Calculated properties

compound, space group, case, functional, remark, result, experiment
ZrVN2, Imm2, -, revPBE, -, density of states within about 0.2 eV of the Fermi level 0.449 states/eV per atom; mean Fermi velocity 1.962 10⁵ m/s; spin polarisation near the Fermi level -31.04 %; largest spin moment on one atom 0.561 μB, -
Cs2PtAuH6, #225, -, SevenNet-l3i5 (machine-learned potential), -, formation energy -0.25 eV/atom, -
W2Mo, #164, ε_biax = -1.5% in the (0001) plane, PET-MAD-S 1.6 (machine-learned potential), -, "energy relative to the unstrained cell 8.836 meV/atom; mean in-plane stress, positive in tension -6.026 GPa", -
MoNiSi, F-43m, -, r²SCAN, -, net magnetic moment 0.62 μB/atom, -
GaAlPAs, #25, ε_biax = +1% in the (001) plane, GGA-PBEsol, -, lattice constant a 3.976 Å; lattice constant b 3.977 Å; lattice constant c 16.49 Å; density 3.870 g/cm³; mean distance to the nearest neighbour 2.407 Å; shortest distance from P to its first shell of neighbours 2.387 Å, -
CsCrP2Se7, #5, [100] axis strained uniaxially by +1%, HSEsol, -, net magnetic moment 0.27 μB/atom, -
Mg2TiGeO6, #146, -, rigid-ion Morse (force field), -, shear modulus (Hill average) 84.61 GPa; Young's modulus (Hill average) 218.7 GPa; elastic constant C11 349.6 GPa; elastic constant C12 136.4 GPa; elastic constant C13 85.54 GPa; elastic constant C33 284.1 GPa, -
Cu4O3, #141, ε_biax = +1.2% in the (001) plane, LDA, -, lattice constant a 5.799 Å; lattice constant c 9.582 Å; density 6.228 g/cm³; mean distance to the nearest neighbour 1.839 Å; shortest distance from O to its first shell of neighbours 1.808 Å; longest distance from O to its first shell of neighbours 1.957 Å, "unstrained Cu4O3 (paramelaconite, I41/amd): a = 5.837, c = 9.932 Å; unstrained Cu4O3 (paramelaconite, tetragonal, I41/amd): density = 6.04 g/cm³"
rutile GeO2, P42/mnm, -2.4% uniaxial strain along [001], rigid-ion Morse (force field), without LO-TO splitting, highest zone-center phonon frequency 982 cm-1, "unstrained GeO2 (rutile, P42/mnm): highest zone-centre phonon = 870 cm⁻¹ (single crystal, B2g, Raman)"
Te (tellurium), #221, -, PET-OMat-S (machine-learned potential), -, energy relative to the C2/m structure 9.72 meV/atom, -
FePtNi2, #51, ε_biax = +1.5% in the (100) plane, PET-OMat-S (machine-learned potential), -, volume 12.7 Å³/atom, -
2H-CuInO2, P63/mmc, +2% uniaxial strain along [0001], GGA-PBEsol, -, lowest optical phonon at the zone centre (negative if imaginary) 40.84 cm⁻¹, -
BaPbTi2O6, #123, at 10 GPa, optB88-vdW, -, volume 12.1 Å³/atom, -
Pb5SiC2, #156, ε_biax = -1.5% in the (0001) plane, r²SCAN, -, "density of states within about 0.2 eV of the Fermi level 0.499 states/eV per atom; energy relative to the unstrained cell 4.651 meV/atom; mean in-plane stress, positive in tension -2.376 GPa", -
AlInGa2O6, #164, -, SevenNet-l3i5 (machine-learned potential), -, shear modulus (Hill average) 66.79 GPa; Young's modulus (Hill average) 178.9 GPa; elastic constant C11 270.8 GPa; elastic constant C12 185.1 GPa; elastic constant C13 117.0 GPa; elastic constant C33 289.8 GPa, -
MoPt2, #71, -, GGA-PBE, -, density of states within about 0.2 eV of the Fermi level 0.648 states/eV per atom; mean Fermi velocity 5.051 10⁵ m/s, -
NiSi2, I4/mmm, -, r²SCAN, -, formation energy 0.10 eV/atom, "NiSi2 (CaF2 type, Fm-3m): formation enthalpy = -20.7 kcal/mol"
TaMoS3Te, #156, -, PBE+D3(BJ), -, formation energy -0.90 eV/atom, -
Li12Mn4SO11, #38, -, GGA-PBEsol, not the ground state, lattice constant a 3.555 Å; lattice constant b 12.78 Å; lattice constant c 12.90 Å; density 2.896 g/cm³; mean distance to the nearest neighbour 1.891 Å, -
Rb5PH2, P4/mmm, -, PET-OMat-S+D3(BJ) (machine-learned potential), without LO-TO splitting, highest zone-center phonon frequency 652 cm-1, -
Hf2SnS3Se3, -, "atomically thin sheet, under an in-plane biaxial strain of +3%", GGA-PBE, -, ionization energy 6.19 eV, -
paraelectric lithium metaniobate, #167, ε_biax = +0.5% in the (11-20) plane, LDA, -, calculated band gap 2.30 eV, "unstrained LiNbO3 (R3c): optical gap = 3.8 eV (single crystal, approximate, absorption edge at 330 nm)"
HfVSe4, #7, -, GGA-PBEsol, -, mean distance from the Se site to its first shell of neighbours 2.588 Å, -
B2 FeCo, #221, -, r²SCAN, -, net magnetic moment 2.44 μB/atom, saturation moment per atom = 2.4 μB (nearly complete atomic order)
Co4NiGe, P-6m2, -, r²SCAN, -, net magnetic moment 1.16 μB/atom, -
Zr2TiO6, P-3m1, -, GGA-PBE, -, volume 10.6 Å³/atom, -
LaBiAl2O6, #121, [001] axis strained uniaxially by -1%, GGA-PBEsol, -, "energy relative to the unstrained cell 0.919 meV/atom; uniaxial stress, positive in tension -2.562 GPa", -
beta-trisilicon tetranitride, #176, -, GGA-PBE, doubtful: it includes the strain energy of another functional's geometry, formation energy -1.00 eV/atom, "formation enthalpy = -828 kJ/mol (powder, 298.15 K, fluorine combustion calorimetry)"
WMoS2Se2, #187, ε_biax = +3% in the (0001) plane, r2SCAN+rVV10, -, "energy relative to the unstrained cell 26.81 meV/atom; mean in-plane stress, positive in tension 7.153 GPa", -
4H-zinc monosulfide, -, ε_biax = +0.8% in the (0001) plane, PET-OMat-S+D3(BJ) (machine-learned potential), -, "energy relative to the unstrained cell 1.160 meV/atom; mean in-plane stress, positive in tension 1.193 GPa", -
Al3AsSb2, #119, -, SCAN, -, calculated band gap 1.21 eV, -
Ni2GeSi, P21, +1% biaxial strain in the (001) plane, GGA-PBEsol, -, lattice constant a 4.627 Å; lattice constant b 4.572 Å; lattice constant c 4.537 Å; density 7.549 g/cm³; mean distance to the nearest neighbour 2.371 Å; shortest distance from Si to its first shell of neighbours 2.341 Å, -